Q: What does r²SCAN give for GaB2As3 (1 0 0) (space group #44) (5.4 Å film)?
A: The ionization potential is 5.55 eV.

Q: What does GGA-PBE give for wurtzite gallium phosphide (11-20) (space group #186) (7.8 Å film)?
A: The calculated band gap is 1.74 eV.
As measured, GaP (P63mc) has a band gap of 2.19 eV (nanostructure, film, 10 K, photoluminescence excitation).

Task: estimate the r2SCAN+D3(BJ) result for a neutral aluminum vacancy (VAl) in ordered In0.5Al0.5N (space group #156) (36-atom cell, from the pure elements) (remark: doubtful: it includes the strain energy of another functional's geometry).
Answer: defect formation energy 8.59 eV

Q: What does TPSS give for bismuth antimonide (11-20) (space group #160) (4.4 Å film) (remark: doubtful)?
A: The work function is 4.26 eV.